Computed values

crystal, space group, case, theory, remark, result, lab value
chromium tribromide, "R-3, rhombohedral", -, PBE, -, formation energy -0.81 eV per atom, formation enthalpy = -432.6 kJ/mol (298.15 K)
antifluorite Na2S, Fm-3m, on the r2SCAN structure, diffusion Monte Carlo, -, cohesive energy 3.00 eV per atom, cohesive energy = 208 kcal/mol (298 K)
almandine (Fe3Al2Si3O12), -, -, vdW-DF3-opt2, -, spin moment of Fe 3.45 μB, -
V2GeC MAX phase, -, -, r2SCAN+rVV10, -, formation energy -0.56 eV per atom, -
InSb2Se4Br, C2/m, -, HSE06, -, volume 29.0 Å³ per atom, "volume = 27.35 Å³/atom (293 K, diffraction)"
cubic barium titanate, -, -, AM05, -, volume 12.6 Å³ per atom, volume = 13.61 Å³/atom (diffraction)
sodalite-type Ca4Al6WO16, "I-43m, cubic", -, optB88-vdW, -, volume 15.3 Å³ per atom, volume = 14.85 Å³/atom (diffraction)
C16 Zr2Ni, "I4/mcm, tetragonal", -, PBEsol, -, volume 17.7 Å³ per atom, volume = 18.47 Å³/atom (diffraction)
C15 ZrMo2, "Fd-3m, cubic", -, vdW-DF2, -, bulk modulus 170 GPa, "bulk modulus = 200.4 GPa (C15, sample with 5% Mo second phase, 0.7% porosity, ultrasonic velocities)"
dysprosium gallium garnet (Dy3Ga5O12), -, -, r2SCANh, 4f levels left out, theoretical least direct gap 5.15 eV, -
CrB-type PrNi, -, -, PBE, -, formation energy -0.28 eV per atom, "formation enthalpy = -56.2 kJ/mol, or -0.291 eV/atom (298 K, high temperature calorimetry)"
Cs2CuNbSe4, "Fddd, orthorhombic", structure relaxed with r2SCAN+rVV10, G₀W₀@r2SCAN, -, theoretical band gap 2.85 eV, -
Na2ZnGe2S6, Cc, -, PBE, it relaxed far from the starting structure, volume 24.5 Å³ per atom, "volume = 22.68 Å³/atom (293 K, diffraction)"
Ba2InSbSe5, "Cmc2_1, orthorhombic", structure relaxed with r2SCAN+rVV10, DD-RSH-CAM with spin-orbit coupling, -, theoretical band gap 1.68 eV, band gap = 1.92 eV (powder)
gallium antimonide, -, -, optB88-vdW, -, bulk modulus 45 GPa, "bulk modulus = 56.35 GPa (zincblende, single crystal, 300 K)"
Cs5P5Se12, "P-4, tetragonal", -, optB88-vdW, -, volume 33.2 Å³ per atom, "volume = 33.46 Å³/atom (292 K, diffraction)"